Calculated properties

Compound, Symmetry, lab value, Functional, Mean atomic volume [Å3/atom]
FeNi2Ir, I-4m2, -, r²SCAN, 11.9
LaZn2, P6/mmm, LaZn2 (Imma): volume = 23.00 Å³/atom (diffraction), r²SCAN, 22.9
C20H16Cu2N4O21V8, P-1, -, r2SCAN+rVV10, 11.2
WTe2, R3m, -, r2SCAN+rVV10, 25.9
LaAg8Se6, R-3, -, r²SCAN, 24.2
CsAuHg, Pmma, -, r²SCAN, 37.4
Na3Mg2RhO6, C2/m, -, r²SCAN, 10.6
Zr2SeS2, C2/m, -, r²SCAN, 21.5
Li2CdMnF6, R3, -, r2SCAN+U, 11.3
Cs2AgYI6, Fm-3m, -, r2SCAN+rVV10, 42.8
SrNbO3, P4/mbm, SrNbO3 (Pnma): volume = 13.07 Å³/atom (diffraction), r²SCAN, 13.1
Ba5Ga3, I4/mcm, -, r²SCAN, 40.6